First-principles data

crystal	space group	method	K_0 [GPa]	lab value
CaMnSi	P4/nmm	r2SCAN meta-GGA	58	-
EuY3In4	I4/mmm	r2SCAN meta-GGA	56	-
NaMn23O48	Cmmm	r2SCAN+U	229	-
Co2Se3S	R-3	r2SCAN meta-GGA	99	-
Ti3CN	C2/m	r2SCAN meta-GGA	197	-
spinel Li2ZnCl4	-	r2SCAN meta-GGA	36	-
Ca2Eu2Sb2O	I4/mmm	r2SCAN+rVV10	53	-
VPd2	Immm	r2SCAN meta-GGA	179	-
HoCrTeO6	P-31c	r2SCAN+U	168	-
LiIn2SbO6	Pmn21	r2SCAN meta-GGA	146	-
YAuIn	P-62m	r2SCAN meta-GGA	93	-
KFeCuAs2	I-4m2	r2SCAN meta-GGA	35	-
wurtzite InP	P63mc	r2SCAN+rVV10	70	InP (F-43m): bulk modulus = 71 GPa (from measured elastic constants)
RbGe3As3	Cmc21	r2SCAN meta-GGA	22	-
Ruddlesden-Popper Ba2PbO4	I4/mmm	r2SCAN meta-GGA	97	-
Ti3Pd5	P4/mmm	r2SCAN meta-GGA	177	-